Calculated properties

At the HSE06@PBE level, As₄P₃Cl₃ [Pc, monoclinic] (+2.25% (001) biaxial strain) shows a calculated E_gap of 1.19 eV.
According to WC, Fe₂GeSi [P6̄m2, hexagonal] has a net spin moment of 0.59 μB/atom. Experiment gives FeSi0.5Ge0.5 (alloy, cubic FeSi type, P213) a saturation moment per atom of 0.1 μB (polycrystal, 5 K, spontaneous moment, SQUID magnetometry).
At the PBE level, Gd2O3 [P-3m1] (on the lattice of La2O3) shows an average nearest-neighbor distance of 2.441 Å and a mean Gd-site bond distance (CN = 7) of 2.541 Å.
At the PBE level, Sc₂PBr [P4/mmm, tetragonal] (under 12 GPa) shows a lowest Γ-point phonon frequency excluding acoustic modes (imaginary reported as negative) of 107.1 cm⁻¹.
According to Tersoff (force field), Ge₃Si₅ [Pmm2, orthorhombic] has a lowest Γ-point phonon frequency excluding acoustic modes (imaginary reported as negative) of 123.9 cm⁻¹.
According to PBEsol, 4H diamond (carbon) (+1.6% [0001] uniaxial strain) has an average Poisson strain of -0.049 %.
At the Tersoff (force field) level, zinc-blende SiGe (biaxially strained by +3.6% in the (110) plane, cell otherwise fixed) (remark: without LO-TO splitting) shows a maximum zone-center phonon frequency (no LO-TO splitting) of 417 cm⁻¹. Experiment gives Si0.5Ge0.5 (diamond-type random alloy, Fd-3m) a highest zone-centre phonon of 490 cm⁻¹ (film, 300 K, Raman scattering).
According to rev-vdW-DF2, SnHfO₃ [R3̄, rhombohedral] (-1.5% (0001) biaxial strain) has a calculated min. direct gap of 3.240 eV.
At the LDA (VWN) level, layered lithium cobalt oxide [R3̄m, rhombohedral] shows a calculated min. direct gap of 0.865 eV.
At the WC level, tetragonal tungsten disilicide (-3.6% (001) biaxial strain) shows a density of states within about 0.2 eV of the Fermi energy of 0.113 states/eV per atom, a strain-induced change in total energy of 61.77 meV per atom and a direction-averaged in-plane stress σip (positive for tension) of -21.63 GPa.
According to PET-OMAD-S (machine-learned potential), BaMoSe₄ [I4₁/a, tetragonal] (remark: without LO-TO splitting) has a maximum zone-center phonon frequency (no LO-TO splitting) of 358 cm⁻¹.
According to LDA, ZrWTe8 [P422] has a density of states within about 0.2 eV of the Fermi energy of 0.306 states/eV per atom.
At the SCAN level, Pd₃Ni₃Sn₂ [Pmm2, orthorhombic] shows a density of states within about 0.2 eV of the Fermi energy of 0.533 states/eV per atom.
According to PBEsol, BaPbSn₂O₆ [P4/mmm, tetragonal] has a ΔHf of -1.86 eV per atom.
According to GFN1-xTB (tight binding), Ti₄MoN₃ [P6₃/mmc, hexagonal] has an atomic volume of 11.5 Å3/atom.
According to r2SCAN, nickel carbonate (NiCO₃) [R3̄c, rhombohedral] (remark: doubtful) has a CBM effective mass of 4.62 m₀.
At the revPBE level, RuNbO₄ [Cmmm, orthorhombic] (remark: doubtful: it includes the strain energy of another functional's geometry) shows a ΔHf of -1.64 eV per atom.
At the PET-OMat-S (machine-learned potential) level, PbMgSeTe [P3m1, trigonal] shows a bulk modulus K of 32 GPa.
According to PET-OMat-S (machine-learned potential), Nb₃Al₅ [Pmmm, orthorhombic] has a bulk modulus K of 132 GPa.
According to rigid-ion Morse (force field), clinopyroxene calcium magnesium metasilicate (+1% (001) biaxial strain) has a strain-induced change in total energy of 1.334 meV per atom and a direction-averaged in-plane stress σip (positive for tension) of 1.824 GPa.
At the PBE level, gamma-TiAl [P4/mmm] shows an atomic volume of 16.2 Å3/atom.
According to PBE, Sr₂HfSnO₆ [P4/mmm, tetragonal] has an atomic volume of 14.2 Å3/atom.
According to PET-OMat-S (machine-learned potential), HfSi₅C₃Ge₃ [Pm, monoclinic] has a ΔHf of 0.24 eV per atom.
According to PET-OMat-S (machine-learned potential), Fe₂CoNiB₂ [Fmm2, orthorhombic] has a ΔHf of -0.26 eV per atom.